With r²SCAN, we obtain for ordered PtGe0.5Si0.5 (Pmma, orthorhombic) (+1% (001) biaxial strain) a V/N of 16 Å³/atom.
With MACE-MPA-0 (machine-learned potential), we obtain for hcp Co (ε_[0001] = +1%, uniaxial) a V/N of 11 Å³/atom. Experiment gives unstrained Co (P63/mmc) a volume of 11.08 Å³/atom (diffraction).
With PBEsol, we obtain for Ga4BiAs2Sb (Pmm2, orthorhombic) a V/N of 26 Å³/atom.
Calculations on Ta3Mo5Si8 (Pmm2, orthorhombic) with PET-OMat-S (machine-learned potential) yield a V/N of 15 Å³/atom.
With GFN1-xTB (tight binding), we obtain for 2H-WSe2 (P63/mmc) (+1.5% biaxial strain in the (0001) plane) a V/N of 19 Å³/atom. In experiments on unstrained WSe2 (P63/mmc), the volume is 20.26 Å³/atom (diffraction).
With SevenNet-l3i5+D3(BJ) (machine-learned potential), we obtain for Sr2HfTiO6 (P4/mmm) a V/N of 13 Å³/atom.
Calculations on NiAsSe (P213, cubic) (under 8 GPa pressure) with SevenNet-l3i5 (machine-learned potential) yield a V/N of 16 Å³/atom. Experiment gives NiAsSe (P213) at ambient pressure a volume of 16.66 Å³/atom (diffraction).
Calculations on infinite-layer SrFeO2 (P4/mmm, tetragonal) (spin-restricted) with PBE+U (remark: doubtful: the cell isn't fully relaxed) yield a V/N of 13 Å³/atom. In experiments on SrFeO2 (P4/mmm), the volume is 13.84 Å³/atom (diffraction).
Calculations on PbZnSSe (P4/mmm, tetragonal) with SevenNet-l3i5 (machine-learned potential) yield a V/N of 24 Å³/atom.
With MACE-MPA-0 (machine-learned potential), we obtain for SrCaTi2O6 (P4/mmm, tetragonal) a V/N of 12 Å³/atom.
Calculations on BiNbC2 (R3m) with PBE+D3(BJ) yield a V/N of 18 Å³/atom.
Calculations on WMoGeSi3 (Amm2, orthorhombic) (ε_[010] = -0.75%, uniaxial) with CHGNet 0.3.0 (machine-learned potential) yield a V/N of 14 Å³/atom.
With PBE, we obtain for O3-type NaCrS2 (R-3m, rhombohedral) a V/N of 18 Å³/atom. Measurements on it find a volume of 17.67 Å³/atom (4 K, diffraction).
Calculations on Ge5Si9 (R3m, rhombohedral) with PBE yield a V/N of 22 Å³/atom.
With PET-OMAD-S (machine-learned potential), we obtain for ScAlIn2N4 (P2/m, monoclinic) (-1% (001) biaxial strain) a V/N of 11 Å³/atom.
Calculations on TiNiAl4 (Amm2, orthorhombic) with PBE yield a V/N of 15 Å³/atom.